Calculated properties

rutile TiO2 (P42/mnm), (100) surface, 4.6 Å film
functional: PBEsol
ionization energy: 8.01 eV
expt.: TiO2 (P42/mnm): ionisation energy 8.2 eV ((110) face)

ordered In0.5Al0.5Se, nanosheet
functional: HSE06@PBE
ionization energy: 6.19 eV

Be3ZnS2Te2 (R3m), (11-20) surface, 9.6 Å film
functional: HSE06
ionization energy: 5.88 eV

B4 ZnO(10-10) surface, 8.4 Å film
functional: PBEsol
ionization energy: 5.86 eV
expt.: ionisation energy 7.82 eV ((10-10) face)